Q: What does PBEsol give for B2 ZnAg (remark: without LO-TO splitting)?
A: The maximum zone-center phonon frequency (no LO-TO splitting) is 164 cm-1.

Task: estimate the SevenNet-0+D3(BJ) (machine-learned potential) result for NaK3Te2O8 (P-3m1, no. 164) (remark: without LO-TO splitting).
Answer: maximum zone-center phonon frequency (no LO-TO splitting) 824 cm-1

Task: estimate the PBE result for CaHBr (P63/mmc, no. 194) (remark: without LO-TO splitting).
Answer: maximum zone-center phonon frequency (no LO-TO splitting) 952 cm-1

Task: estimate the PET-OMAD-S (machine-learned potential) result for TiSc3N4 (Pm-3m, no. 221) (remark: without LO-TO splitting).
Answer: maximum zone-center phonon frequency (no LO-TO splitting) 586 cm-1

Task: estimate the LDA result for InGaSb2 (P3m1) (remark: without LO-TO splitting).
Answer: maximum zone-center phonon frequency (no LO-TO splitting) 212 cm-1

Task: estimate the PET-OMat-S (machine-learned potential) result for CoLiOSe (R3m, no. 160) (remark: without LO-TO splitting).
Answer: maximum zone-center phonon frequency (no LO-TO splitting) 415 cm-1

Experimentally, unstrained AlAs (zinc blende, F-43m) has a highest zone-centre phonon of 363 cm⁻¹ (Raman).
Q: What does RPBE give for wurtzite AlAs (lattice parameters set to GaAs values) (remark: without LO-TO splitting)?
A: The maximum zone-center phonon frequency (no LO-TO splitting) is 336 cm-1.

Task: estimate the PBEsol result for Na4IrO4 (I4/m) (at 15 GPa) (remark: without LO-TO splitting).
Answer: maximum zone-center phonon frequency (no LO-TO splitting) 776 cm-1

Task: estimate the PET-OMat-S (machine-learned potential) result for AlCuAgNi (F-43m, no. 216) (remark: without LO-TO splitting).
Answer: maximum zone-center phonon frequency (no LO-TO splitting) 264 cm-1

Task: estimate the MEAM (force field) result for Fe2Mn (P-3m1, no. 164) (remark: without LO-TO splitting).
Answer: maximum zone-center phonon frequency (no LO-TO splitting) 226 cm-1

Experiment gives ScN (Fm-3m) a highest zone-centre phonon of 340.7 cm⁻¹ (film, spectroscopic ellipsometry).
Task: estimate the PBEsol result for rock-salt ScN (Fm-3m) (+3% biaxial strain in the (001) plane, other dimensions held) (remark: without LO-TO splitting).
Answer: maximum zone-center phonon frequency (no LO-TO splitting) 311 cm-1

In the lab, unstrained TiO2 (anatase, I41/amd) shows a highest zone-centre phonon of 639 cm⁻¹ (powder, Raman).
Task: estimate the PET-OMat-S (machine-learned potential) result for anatase TiO2 (I41/amd) (-2.25% uniaxial strain along [001]) (remark: without LO-TO splitting).
Answer: maximum zone-center phonon frequency (no LO-TO splitting) 596 cm-1

Q: What does r²SCAN give for BaCaTi2O6 (Amm2) (remark: without LO-TO splitting)?
A: The maximum zone-center phonon frequency (no LO-TO splitting) is 767 cm-1.

Q: What does PBE give for CSi2O6 (C222) (remark: without LO-TO splitting)?
A: The maximum zone-center phonon frequency (no LO-TO splitting) is 1238 cm-1.

Q: What does PBE give for a two-dimensional structure of InSe (both in-plane lattice constants changed by +0.5%) (remark: without LO-TO splitting)?
A: The maximum zone-center phonon frequency (no LO-TO splitting) is 216 cm-1.

Q: What does PBE give for GeSi2O6 (C2, no. 5) (remark: without LO-TO splitting)?
A: The maximum zone-center phonon frequency (no LO-TO splitting) is 1092 cm-1.

Task: estimate the MACE-MPA-0 (machine-learned potential) result for HgCdPBr (Pmm2, no. 25) (+1.5% strain applied along the [010] axis) (remark: without LO-TO splitting).
Answer: maximum zone-center phonon frequency (no LO-TO splitting) 350 cm-1

Task: estimate the PBEsol result for Cs2TiF6 (P-3m1) (-0.75% biaxial strain in the (0001) plane) (remark: without LO-TO splitting).
Answer: maximum zone-center phonon frequency (no LO-TO splitting) 578 cm-1

Q: What does PET-MAD-S 1.6+D3(BJ) (machine-learned potential) give for GaNaSTe (R3m, no. 160) (remark: without LO-TO splitting)?
A: The maximum zone-center phonon frequency (no LO-TO splitting) is 442 cm-1.

Task: estimate the PBEsol+U result for ZnMgSeTe (Pmm2, no. 25) ((001) plane strained biaxially by +0.5%) (remark: without LO-TO splitting).
Answer: maximum zone-center phonon frequency (no LO-TO splitting) 283 cm-1

Q: What does SevenNet-0 (machine-learned potential) give for Re2W (Fmmm, no. 69) (remark: without LO-TO splitting)?
A: The maximum zone-center phonon frequency (no LO-TO splitting) is 171 cm-1.

Q: What does PBEsol give for Zr3La4O12 (R-3, no. 148) (remark: without LO-TO splitting)?
A: The maximum zone-center phonon frequency (no LO-TO splitting) is 735 cm-1.

Task: estimate the r²SCAN result for NbTaNa2O6 (P4/mmm, no. 123) (remark: without LO-TO splitting).
Answer: maximum zone-center phonon frequency (no LO-TO splitting) 896 cm-1

Task: estimate the MACE-MPA-0 (machine-learned potential) result for Ta2LiNaO6 (R3, no. 146) (remark: without LO-TO splitting).
Answer: maximum zone-center phonon frequency (no LO-TO splitting) 917 cm-1